Simulation summary

Formula & Space group & System & Functional & Remark & Result & observed \\
\hline
Y$_{4}$PtAl$_{3}$ & Pmm2 & -4.5% biaxial strain in the (010) plane & HSE06 & - & density of states within about 0.2 eV of the Fermi level 0.515 states/eV per atom & - \\
FeCo4Si2 & R-3m & - & BLYP & - & density of states within about 0.2 eV of the Fermi level 0.530 states/eV per atom; spin polarisation near the Fermi level -22.05 %; largest spin moment on one atom 2.547 μB & - \\
MnCo$_{2}$Sn & Fm$\bar{3}$m & - & LDA & - & density of states within about 0.2 eV of the Fermi level 0.340 states/eV per atom; mean Fermi velocity 5.094 10⁵ m/s; spin polarisation near the Fermi level 77.83 %; largest spin moment on one atom 3.010 μB & ordered moment = 4 μB (L2_1, for Mn) \\
Y$_{4}$STe$_{5}$ & C2/m & on the lattice of Sc4STe5 & HSE06 & - & density of states within about 0.2 eV of the Fermi level 0.120 states/eV per atom & - \\
Ba$_{5}$Hg & C2/m & - & PBEsol & - & density of states within about 0.2 eV of the Fermi level 1.223 states/eV per atom; shear modulus (Hill average) 8.32 GPa; Young's modulus (Hill average) 20.05 GPa; Poisson's ratio (Hill average) 0.205; longitudinal speed of sound in a polycrystal 2.128 km/s; transverse speed of sound in a polycrystal 1.296 km/s & - \\
Ni$_{2}$AuIn$_{2}$ & P3m1 & - & r²SCAN+rVV10 & - & density of states within about 0.2 eV of the Fermi level 0.496 states/eV per atom & - \\
Sr5CaCd4 & P4/mmm & +1% biaxial strain in the (001) plane & PBEsol & - & density of states within about 0.2 eV of the Fermi level 0.811 states/eV per atom; energy relative to the unstrained cell 0.812 meV/atom; mean in-plane stress, positive in tension 0.444 GPa & - \\
ZnCu7 & Fm-3m & - & HSE06 & - & density of states within about 0.2 eV of the Fermi level 0.225 states/eV per atom & - \\
Nb$_{4}$HgAlC$_{2}$ & P$\bar{6}$m2 & - & r2SCAN & - & density of states within about 0.2 eV of the Fermi level 0.391 states/eV per atom & - \\
NbMo$_{2}$CrN$_{4}$ & P3m1 & - & SCAN & - & density of states within about 0.2 eV of the Fermi level 0.525 states/eV per atom & - \\
Cu$_{2}$MnGeS$_{4}$ & I$\bar{4}$2m & +2% biaxial strain in the (001) plane & LDA & - & density of states within about 0.2 eV of the Fermi level 0.093 states/eV per atom; spin polarisation near the Fermi level -3.18 %; largest spin moment on one atom 4.147 μB & unstrained Cu2MnGeS4 (Pmn21): ordered moment = 4.3 μB (for Mn, neutron diffraction) \\
Ag$_{5}$Au$_{3}$ & P2/m & - & r²SCAN+rVV10 & - & density of states within about 0.2 eV of the Fermi level 0.243 states/eV per atom & - \\
cadmium(II) selenide & P6$_{3}$/mmc & started as NiAs type & rev-vdW-DF2 & - & density of states within about 0.2 eV of the Fermi level 0.068 states/eV per atom; shear modulus (Hill average) 12.06 GPa; Young's modulus (Hill average) 34.07 GPa; elastic constant C11 85.10 GPa; elastic constant C12 55.76 GPa; elastic constant C13 48.25 GPa & CdSe (P63mc): shear modulus = 15.3 GPa, Young's modulus = 42 GPa \\
Pb$_{2}$Si$_{7}$C & R3m & on the lattice of Sn2Si7C & HSE06 & - & density of states within about 0.2 eV of the Fermi level 0.111 states/eV per atom & - \\
Mn2FePd6 & Fmmm & +3% shear strain between [100] and [010] & r2SCAN & not the ground state & density of states within about 0.2 eV of the Fermi level 0.479 states/eV per atom; spin polarisation near the Fermi level -47.71 %; largest spin moment on one atom 4.005 μB & - \\
B19 TiAu & Pmma & at 2.5 GPa & PBEsol & - & density of states within about 0.2 eV of the Fermi level 0.959 states/eV per atom; mean Fermi velocity 3.226 10⁵ m/s; spin polarisation near the Fermi level 6.55 %; largest spin moment on one atom 0.395 μB & TiAu (Pmma): ordered moment = 0.15 μB (for Ti, at 2 K, by neutron diffraction, on a polycrystal) \\
Nb$_{2}$Ge & I4/mcm & - & LDA & - & density of states within about 0.2 eV of the Fermi level 0.699 states/eV per atom & - \\
tetragonal rutile vanadium(IV) oxide & - & - & PBEsol & - & density of states within about 0.2 eV of the Fermi level 0.507 states/eV per atom; spin polarisation near the Fermi level 81.73 %; largest spin moment on one atom 0.861 μB & - \\
HfZrN$_{2}$ & R$\bar{3}$m & - & r2SCAN & - & density of states within about 0.2 eV of the Fermi level 0.307 states/eV per atom; mean Fermi velocity 8.367 10⁵ m/s; energy relative to the P-6m2 structure -45.33 meV/atom & - \\
TiCo$_{2}$Al$_{5}$ & I4/mmm & - & BEEF-vdW & - & density of states within about 0.2 eV of the Fermi level 0.547 states/eV per atom & - \\
Rh$_{5}$Pt$_{4}$ & I4/mmm & - & PBEsol & - & density of states within about 0.2 eV of the Fermi level 1.705 states/eV per atom & - \\
RuPt$_{3}$Al$_{4}$ & P4/mmm & - & optPBE-vdW & - & density of states within about 0.2 eV of the Fermi level 0.293 states/eV per atom & - \\
LaRuC$_{2}$ & Cmcm & - & r2SCAN & - & density of states within about 0.2 eV of the Fermi level 0.517 states/eV per atom & - \\
Si4Se5O & C2/m & - & PBEsol & - & density of states within about 0.2 eV of the Fermi level 0.331 states/eV per atom & - \\